DFT results

We ran PBEsol on InTe [I4/mcm] (+1% biaxial strain in the (001) plane) and found that its average volume per atom is 31.0 Å3/atom. Measurements on unstrained InTe (Fm-3m) find a volume of 29.22 Å³/atom (diffraction). We ran PBE on Al [R-3c, #167] and found that its average volume per atom is 17.0 Å3/atom. Experimentally, Al (Fm-3m) has a volume of 16.41 Å³/atom (diffraction). When AuCuSn2 [Pmma, #51] ([100]–[001] shear strain: +1.5%) is calculated with PBEsol, the avg. NN distance r_NN is 2.668 Å, the shortest bond length from Au to its first coordination sphere is 2.664 Å and the d_max from Au to its first coordination shell is 2.924 Å. When MnCO3 [R-3c, #167] (under 5 GPa pressure) is calculated with PBEsol, the net magnetization is 1.00 μB/atom. We ran PBEsol on CuBiTe2 [R3m, #160] and found that its cell parameter a is 4.332 Å, its lattice parameter c is 23.21 Å, its density ρ is 6.972 g/cc and its avg. NN distance r_NN is 2.680 Å. When Li2MnF4 [Cmmm, #65] is calculated with PBEsol (remark: without LO-TO splitting), the highest optical phonon frequency at Γ is 511 cm-1. We ran HSE06@PBE on BaSrZr2O6 [P4/mmm, #123] (-2.4% isotropic strain within the (110) plane) and found that its theoretical minimum vertical band gap is 5.240 eV. We ran PBE on ScAuTi2O6 [I-42m, #121] and found that its average volume per atom is 11.1 Å3/atom. We ran PET-MAD-S 1.6 (machine-learned potential) on ZnS [Fm-3m, #225] (under 12 GPa pressure) and found that its enthalpy with the R3m phase taken as zero is 87.91 meV per atom. When antiperovskite Ti3AlN (under 6 GPa pressure) is calculated with PET-MAD-S 1.6 (machine-learned potential) (remark: without LO-TO splitting), the highest optical phonon frequency at Γ is 705 cm-1. When WS [P-6m2] (on the lattice of NbS) is calculated with r²SCAN, the N(E) within ~0.2 eV of E_F is 0.847 states/eV per atom and the mean carrier speed at the Fermi energy is 5.434 10⁵ m/s. When Hf4CN3 [C2/m, #12] (+1.5% isotropic strain within the (001) plane) is calculated with PBE, the N(E) within ~0.2 eV of E_F is 0.275 states/eV per atom and the average in-plane stress (σ_xx + σ_yy)/2 (tensile > 0) is 7.840 GPa. We ran PBE on C49 TiSi2 and found that its density ρ is 4.017 g/cc, its avg. NN distance r_NN is 2.503 Å, its cell parameter a is 3.547 Å, its b is 13.56 Å, its lattice parameter c is 3.578 Å and its mean bond length between the Ti site and its 10 nearest neighbours is 2.669 Å. Experiment gives it a density of 3.85 g/cm³ (C49, X-ray). Experiment gives TiSi2 (Cmcm) a = 3.55, b = 13.49, c = 3.55 Å (film, X-ray diffraction, on the paper's own axes). We ran PBE+U on EuGe2Si4C8 [Imm2] and found that its cell parameter a is 7.037 Å, its b is 10.13 Å and its lattice parameter c is 5.461 Å. When ordered Hf0.5Zr0.5O2 [I41md, #109] is calculated with PBE (remark: doubtful: it includes the strain energy of another functional's geometry), the relative energy E_rel (reference: P-4m2 ordering) is -0.567 meV per atom. We ran r²SCAN on a sheet of W2SSe3 (+2% uniaxial strain in its plane, at right angles to a shortest lattice vector) and found that its hole eff. mass (directional harmonic avg.) is 0.408 m_e, its strain energy is 4.680 meV per atom and its uniaxial stress (tension positive) is 2.425 N/m.